Q: What does r²SCAN+rVV10 shifted to the HSE06 gap give for C12H8O3S (P-1)?
A: The long-wavelength refractive index is 1.85, the optical permittivity ε<sub>opt</sub> is 3.42, the index of refraction n for 589 nm light is 1.91, the long-wavelength birefringence is 0.443, the 589 nm birefringence is 0.509 and the Abbe's number is 19.

Q: What does r²SCAN shifted to the HSE06 gap give for Eu6NpO12 (R-3)?
A: The long-wavelength refractive index is 2.11, the optical permittivity ε<sub>opt</sub> is 4.45, the index of refraction n for 589 nm light is 2.20, the long-wavelength birefringence is 0.086, the 589 nm birefringence is 0.088 and the Abbe's number is 14.

Task: estimate the r²SCAN+rVV10 shifted to the HSE06 gap result for Tl<sub>3</sub>UGe<sub>2</sub>Se<sub>6</sub> (C2/m).
Answer: long-wavelength refractive index 3.45, optical permittivity ε<sub>opt</sub> 11.9, index of refraction n for 589 nm light 4.12, long-wavelength birefringence 0.087, 589 nm birefringence 0.316 and direct optical absorption onset E<sub>onset</sub> at 1 μm⁻¹ 1.65 eV

Task: estimate the r²SCAN shifted to the HSE06 gap result for Na2MgGeSe4 (I-42m).
Answer: long-wavelength refractive index 2.34, optical permittivity ε<sub>opt</sub> 5.48, index of refraction n for 589 nm light 2.48, long-wavelength birefringence 0.128, 589 nm birefringence 0.151 and direct optical absorption onset E<sub>onset</sub> at 1 μm⁻¹ 3.36 eV

Task: estimate the r²SCAN+U shifted to the HSE06 gap result for Na<sub>2</sub>Mn<sub>2</sub>CrO<sub>6</sub> (C2).
Answer: long-wavelength refractive index 2.06, optical permittivity ε<sub>opt</sub> 4.25, index of refraction n for 589 nm light 2.15, long-wavelength birefringence 0.327, 589 nm birefringence 0.389 and Abbe's number 15

Task: estimate the r²SCAN shifted to the HSE06 gap result for Ag<sub>3</sub>PdF<sub>7</sub> (Cm).
Answer: long-wavelength refractive index 2.31, optical permittivity ε<sub>opt</sub> 5.35, index of refraction n for 589 nm light 3.47, long-wavelength birefringence 0.595, 589 nm birefringence 1.913 and direct optical absorption onset E<sub>onset</sub> at 1 μm⁻¹ 1.80 eV

Q: What does r²SCAN shifted to the HSE06 gap give for PbGe(PO<sub>4</sub>)<sub>2</sub> (C2/m)?
A: The long-wavelength refractive index is 1.78, the optical permittivity ε<sub>opt</sub> is 3.15, the index of refraction n for 589 nm light is 1.80, the long-wavelength birefringence is 0.047, the 589 nm birefringence is 0.048 and the Abbe's number is 52.

Q: What does r²SCAN+rVV10 shifted to the HSE06 gap give for KZrSe<sub>2</sub>F (P2<sub>1</sub>/m)?
A: The long-wavelength refractive index is 2.39, the optical permittivity ε<sub>opt</sub> is 5.72, the index of refraction n for 589 nm light is 2.89, the long-wavelength birefringence is 0.636, the 589 nm birefringence is 1.457 and the direct optical absorption onset E<sub>onset</sub> at 1 μm⁻¹ is 2.19 eV.

Q: What does r²SCAN shifted to the HSE06 gap give for PrNHCl (P6<sub>3</sub>mc)?
A: The long-wavelength refractive index is 1.98, the optical permittivity ε<sub>opt</sub> is 3.93, the index of refraction n for 589 nm light is 2.03, the long-wavelength birefringence is 0.213, the 589 nm birefringence is 0.241 and the Abbe's number is 28.

Q: What does r²SCAN+rVV10 shifted to the HSE06 gap give for ThI3Cl (C2/m, no. 12)?
A: The long-wavelength refractive index is 2.07, the optical permittivity ε<sub>opt</sub> is 4.30, the index of refraction n for 589 nm light is 2.17, the long-wavelength birefringence is 0.130, the 589 nm birefringence is 0.161 and the Abbe's number is 15.

Task: estimate the r²SCAN+U shifted to the HSE06 gap result for Ba2CoGe2O7 (P-421m).
Answer: long-wavelength refractive index 1.76, optical permittivity ε<sub>opt</sub> 3.11, index of refraction n for 589 nm light 1.79, long-wavelength birefringence 0.025, 589 nm birefringence 0.024 and Abbe's number 41

Q: What does r²SCAN shifted to the HSE06 gap give for MnTa<sub>4</sub>Se<sub>8</sub> (F-43m)?
A: The long-wavelength refractive index is 3.74, the optical permittivity ε<sub>opt</sub> is 14.0, the index of refraction n for 589 nm light is 2.93, the direct optical absorption onset E<sub>onset</sub> at 1 μm⁻¹ is 0.87 eV, the calculated absorption threshold measured from the band-gap energy is 0.08 eV and the direct optical absorption onset E<sub>onset</sub> at 10 μm⁻¹ is 1.23 eV.

Q: What does r²SCAN shifted to the HSE06 gap give for SrZnB<sub>2</sub>O<sub>5</sub> (C2)?
A: The long-wavelength refractive index is 1.66, the optical permittivity ε<sub>opt</sub> is 2.77, the index of refraction n for 589 nm light is 1.68, the long-wavelength birefringence is 0.072, the 589 nm birefringence is 0.075 and the Abbe's number is 65.

Task: estimate the r²SCAN shifted to the HSE06 gap result for RbAmO2(CO3) (P63/mmc).
Answer: long-wavelength refractive index 1.78, optical permittivity ε<sub>opt</sub> 3.17, index of refraction n for 589 nm light 1.87, long-wavelength birefringence 0.197, 589 nm birefringence 0.165 and direct optical absorption onset E<sub>onset</sub> at 1 μm⁻¹ 2.53 eV

Task: estimate the r²SCAN shifted to the HSE06 gap result for NaLiLa<sub>2</sub>S<sub>4</sub> (Imma).
Answer: long-wavelength refractive index 2.24, optical permittivity ε<sub>opt</sub> 5.04, index of refraction n for 589 nm light 2.37, long-wavelength birefringence 0.001, 589 nm birefringence 0.002 and Abbe's number 13

Task: estimate the r²SCAN+U shifted to the HSE06 gap result for CsHg2UI6 (R-3, no. 148).
Answer: long-wavelength refractive index 2.11, optical permittivity ε<sub>opt</sub> 4.45, index of refraction n for 589 nm light 1.74, long-wavelength birefringence 0.012, 589 nm birefringence 0.096 and direct optical absorption onset E<sub>onset</sub> at 1 μm⁻¹ 1.70 eV

Q: What does r²SCAN shifted to the HSE06 gap give for PbO<sub>2</sub> (lead dioxide) (C2/m)?
A: The long-wavelength refractive index is 2.45, the optical permittivity ε<sub>opt</sub> is 6.01, the index of refraction n for 589 nm light is 2.54, the long-wavelength birefringence is 0.057, the 589 nm birefringence is 0.359 and the direct optical absorption onset E<sub>onset</sub> at 1 μm⁻¹ is 1.14 eV.
In experiments on PbO2 (plattnerite, P42/mnm), the refractive index is 2.3 (at 671 nm, nearly opaque, no birefringence seen) and the size of the birefringence is 0.005 (at 589 nm). In experiments on PbO2 (rutile type, P42/mnm), the electronic permittivity is 6.76 (from n squared).

Task: estimate the r²SCAN shifted to the HSE06 gap result for Mg2Ti3O8 (P63mc).
Answer: long-wavelength refractive index 2.10, optical permittivity ε<sub>opt</sub> 4.39, index of refraction n for 589 nm light 2.16, long-wavelength birefringence 0.229, 589 nm birefringence 0.256 and Abbe's number 24

Task: estimate the r²SCAN+U shifted to the HSE06 gap result for SrVO<sub>3</sub> (P4/mbm).
Answer: long-wavelength refractive index 2.47, optical permittivity ε<sub>opt</sub> 6.08, index of refraction n for 589 nm light 2.76, long-wavelength birefringence 0.193, 589 nm birefringence 0.381 and direct optical absorption onset E<sub>onset</sub> at 1 μm⁻¹ 2.70 eV

Q: What does r²SCAN shifted to the HSE06 gap + spin-orbit coupling give for Y<sub>2</sub>Te<sub>3</sub> (yttrium(III) telluride) (P-1)?
A: The long-wavelength refractive index is 2.84, the optical permittivity ε<sub>opt</sub> is 8.04, the index of refraction n for 589 nm light is 3.61, the long-wavelength birefringence is 0.052, the 589 nm birefringence is 0.154 and the direct optical absorption onset E<sub>onset</sub> at 1 μm⁻¹ is 1.92 eV.

Task: estimate the r²SCAN+rVV10 shifted to the HSE06 gap result for LiAuIn<sub>2</sub>Se<sub>4</sub> (I-42m).
Answer: long-wavelength refractive index 2.70, optical permittivity ε<sub>opt</sub> 7.29, index of refraction n for 589 nm light 2.92, long-wavelength birefringence 0.091, 589 nm birefringence 0.206 and direct optical absorption onset E<sub>onset</sub> at 1 μm⁻¹ 1.19 eV

Q: What does r²SCAN+rVV10 shifted to the HSE06 gap give for TlHIBr (R3m)?
A: The long-wavelength refractive index is 1.91, the optical permittivity ε<sub>opt</sub> is 3.67, the index of refraction n for 589 nm light is 1.99, the long-wavelength birefringence is 0.211, the 589 nm birefringence is 0.238 and the Abbe's number is 16.

Q: What does r²SCAN shifted to the HSE06 gap give for CsCdInF<sub>6</sub> (Imma)?
A: The long-wavelength refractive index is 1.46, the optical permittivity ε<sub>opt</sub> is 2.12, the index of refraction n for 589 nm light is 1.47, the long-wavelength birefringence is 0.006, the 589 nm birefringence is 0.006 and the Abbe's number is 72.

Task: estimate the r²SCAN shifted to the HSE06 gap + spin-orbit coupling result for RbK4I5 (I4/mmm).
Answer: long-wavelength refractive index 1.72, optical permittivity ε<sub>opt</sub> 2.95, index of refraction n for 589 nm light 1.76, long-wavelength birefringence 0.000, 589 nm birefringence 0.000 and Abbe's number 26

Q: What does r²SCAN+rVV10 shifted to the HSE06 gap give for MgGaBr3 (Pnma)?
A: The long-wavelength refractive index is 2.06, the optical permittivity ε<sub>opt</sub> is 4.25, the index of refraction n for 589 nm light is 2.14, the long-wavelength birefringence is 0.033, the 589 nm birefringence is 0.041 and the Abbe's number is 18.

Task: estimate the r²SCAN+U+rVV10 shifted to the HSE06 gap result for NH<sub>4</sub>Fe(SO<sub>4</sub>)<sub>2</sub> (R3).
Answer: long-wavelength refractive index 1.72, optical permittivity ε<sub>opt</sub> 2.96, index of refraction n for 589 nm light 1.76, long-wavelength birefringence 0.002, 589 nm birefringence 0.004 and Abbe's number 21

Q: What does r²SCAN shifted to the HSE06 gap give for KNaLiPS<sub>4</sub> (I-4)?
A: The long-wavelength refractive index is 1.97, the optical permittivity ε<sub>opt</sub> is 3.89, the index of refraction n for 589 nm light is 2.03, the long-wavelength birefringence is 0.028, the 589 nm birefringence is 0.031 and the Abbe's number is 24.

Q: What does r²SCAN+rVV10 shifted to the HSE06 gap give for C<sub>16</sub>H<sub>20</sub>Cl<sub>2</sub>NiO<sub>10</sub> (P-1)?
A: The long-wavelength refractive index is 1.69, the optical permittivity ε<sub>opt</sub> is 2.85, the index of refraction n for 589 nm light is 1.72, the long-wavelength birefringence is 0.333, the 589 nm birefringence is 0.365 and the Abbe's number is 31.

Task: estimate the r²SCAN shifted to the HSE06 gap result for Hg<sub>9</sub>(AsO<sub>4</sub>)<sub>4</sub> (R3c).
Answer: long-wavelength refractive index 2.24, optical permittivity ε<sub>opt</sub> 5.03, index of refraction n for 589 nm light 2.38, long-wavelength birefringence 0.148, 589 nm birefringence 0.210 and Abbe's number 11

Q: What does r²SCAN+rVV10 shifted to the HSE06 gap give for C<sub>14</sub>H<sub>18</sub>N<sub>2</sub>O<sub>3</sub>S (P-1)?
A: The long-wavelength refractive index is 1.75, the optical permittivity ε<sub>opt</sub> is 3.06, the index of refraction n for 589 nm light is 1.81, the long-wavelength birefringence is 0.365, the 589 nm birefringence is 0.439 and the Abbe's number is 16.

Q: What does r²SCAN shifted to the HSE06 gap give for SrBeAsF (P4/nmm)?
A: The long-wavelength refractive index is 2.52, the optical permittivity ε<sub>opt</sub> is 6.33, the index of refraction n for 589 nm light is 2.72, the long-wavelength birefringence is 0.253, the 589 nm birefringence is 0.372 and the direct optical absorption onset E<sub>onset</sub> at 1 μm⁻¹ is 2.69 eV.

Q: What does r²SCAN shifted to the HSE06 gap give for PbTiO<sub>3</sub> (lead titanate) (Imma)?
A: The long-wavelength refractive index is 2.61, the optical permittivity ε<sub>opt</sub> is 6.82, the index of refraction n for 589 nm light is 2.76, the long-wavelength birefringence is 0.006, the 589 nm birefringence is 0.007 and the direct optical absorption onset E<sub>onset</sub> at 1 μm⁻¹ is 3.32 eV.
As measured, PbTiO3 (P4mm) has a refractive index of 2.668 (ceramic, at 633 nm, 300 K, ellipsometry) and an electronic permittivity of 7 (300 K).